First-principles data

Task: estimate the r²SCAN result for ordered Ga0.5Al0.5As (P3m1).
Answer: density 4.485 g/cm³, mean distance to the nearest neighbour 2.454 Å, lattice constant a 4.000 Å, lattice constant c 6.588 Å and mean distance from the Ga site to its 4 nearest neighbours 2.459 Å

Task: estimate the GGA-PBEsol result for ZnAl2SnN4 (Pm).
Answer: hole mass (harmonic mean over directions) 0.493 m_e

Q: What does MACE-MPA-0 (machine-learned potential) give for MnIr2Ga4 (R-3m)?
A: The shear modulus (Hill average) is 32.08 GPa, the Young's modulus (Hill average) is 89.54 GPa, the elastic constant C11 is 210.9 GPa, the elastic constant C12 is 135.6 GPa, the elastic constant C13 is 91.47 GPa and the elastic constant C33 is 227.2 GPa.

Q: What does PET-OMAD-S (machine-learned potential) give for SrLaRu2Pb2 (P4mm)?
A: The lowest optical phonon at the zone centre (negative if imaginary) is 50.79 cm⁻¹.

Q: What does GGA-PBEsol give for TaCo5 (Cmmm) (no spin)?
A: The density of states within about 0.4 eV of the Fermi level is 1.614 states/eV per atom and the energy relative to the ferromagnetic start is 41.10 meV per Co atom.

Q: What does r²SCAN give for Hg3BeS4 (R3m)?
A: The hole mass (harmonic mean over directions) is 0.161 m_e.

Q: What does DFT-LDA give for Ag2NiAu (P4/mmm)?
A: The volume is 14.6 Å³/atom.

Task: estimate the DFT-LDA result for C8H5ClN4 (P-1) (at 3 GPa).
Answer: theoretical smallest direct gap 2.365 eV

Q: What does HSE06+D3 give for ScTaS4 (P2/m) (+2.4% biaxial strain in the (100) plane)?
A: The theoretical smallest direct gap is 1.038 eV, the energy relative to the unstrained cell is 11.76 meV/atom and the mean in-plane stress, positive in tension is 3.612 GPa.

When Li2O (cubic, Fm-3m) is measured, the formation enthalpy is -2.066 eV/atom (298.15 K).
Q: What does AM05 give for dilithium oxide (Li2O) (Pnma) (remark: doubtful: it includes the strain energy of another functional's geometry)?
A: The formation energy is -1.77 eV/atom.

Task: estimate the r²SCAN result for Ag3AlGa2S6 (P31c) (+1.6% uniaxial strain along [11-20]).
Answer: hole mass (harmonic mean over directions) 0.654 m_e, energy relative to the unstrained cell 0.854 meV/atom and uniaxial stress, positive in tension 0.866 GPa

Task: estimate the PET-MAD-S 1.6 (machine-learned potential) result for AgIn3Sb2Te2 (P-4m2).
Answer: lowest optical phonon at the zone centre (negative if imaginary) 26.57 cm⁻¹

Q: What does SevenNet-l3i5 (machine-learned potential) give for CaPdAgSn2 (C2)?
A: The volume is 24.5 Å³/atom.

In the lab, AlSb (F-43m) shows a band gap of 1.62 eV (300 K).
Q: What does GW (G₀W₀@PBE) give for zinc-blende aluminium antimonide?
A: The theoretical band gap is 1.70 eV.

Task: estimate the BEEF-vdW result for scheelite-type CaMoO4 (I41/a) (+0.8% biaxial strain in the (100) plane).
Answer: electron effective mass 2.56 m_e

Task: estimate the TM result for La2Ni2O5 (C2/c).
Answer: density of states within about 0.4 eV of the Fermi level 0.088 states/eV per atom, spin polarisation near the Fermi level -38.77 % and largest spin moment on one atom 1.512 μB

Task: estimate the HSE result for Sr3Sc4O9 (R3).
Answer: theoretical band gap 5.44 eV

Task: estimate the GGA-PBEsol result for MnFe2Al3 (Cmmm) (at 4 GPa).
Answer: density of states within about 0.2 eV of the Fermi level 0.889 states/eV per atom, spin polarisation near the Fermi level -65.71 %, largest spin moment on one atom 2.214 μB, magnetocrystalline anisotropy (positive for an easy axis) -0.013 meV/atom, magnetocrystalline anisotropy per volume (positive for an easy axis) -0.180 MJ/m³ and orbital moment of the most magnetic element 0.033 μB

Task: estimate the r²SCAN result for Al5P2BiSb2 (R3m).
Answer: formation energy -0.30 eV/atom

Q: What does SCAN+rVV10 give for Pt2CoAl3 (P4/mmm)?
A: The formation energy is -1.01 eV/atom.

Task: estimate the HSE result for CaSbO3 (R-3) (+4.5% shear strain between [11-20] and [0001]).
Answer: theoretical band gap 2.51 eV

Task: estimate the HSE06+D3(BJ) result for C14H14Cl2N2OZn (P-1) (remark: doubtful: the cell isn't fully relaxed).
Answer: electron effective mass 4.62 m_e

Q: What does r²SCAN give for Ti5Mo (P-3m1)?
A: The density is 5.594 g/cm³, the mean distance to the nearest neighbour is 2.732 Å, the lattice constant a is 4.512 Å, the lattice constant c is 5.645 Å and the mean distance from the Ti site to its first shell of neighbours is 2.939 Å.

Task: estimate the r²SCAN result for a 2D form of diindium monoxide (In2O).
Answer: work function 4.38 eV

Task: estimate the SevenNet-0 (machine-learned potential) result for Mg3Al2P4 (C2/c) (at 1.5 GPa).
Answer: volume 19.6 Å³/atom

Task: estimate the GGA-PBEsol result for Pd6In2BiSb (P-6m2).
Answer: volume 18.9 Å³/atom

Task: estimate the GGA-PBEsol result for Rh2Ni3 (I4/mmm) (remark: doubtful).
Answer: magnetic moment 0.20 μB/atom

Q: What does r²SCAN give for Ti6Fe5Al (Immm) (at 4 GPa)?
A: The density of states within about 0.4 eV of the Fermi level is 0.709 states/eV per atom.

Task: estimate the evGW@r2SCAN result for Cs2K2HfS4 (C222).
Answer: theoretical smallest direct gap 5.217 eV

Task: estimate the HSE result for wurtzite GaP (P63mc) (at 2 GPa).
Answer: change in volume -2.122 %

Q: What does r²SCAN give for MnAlB (Cmmm)?
A: The volume is 10.9 Å³/atom.

In experiments on Cu2O (Pn-3m), the volume is 12.97 Å³/atom (diffraction).
Q: What does r²SCAN give for red copper oxide (Cu2O) (Fm-3m)?
A: The volume is 11.0 Å³/atom.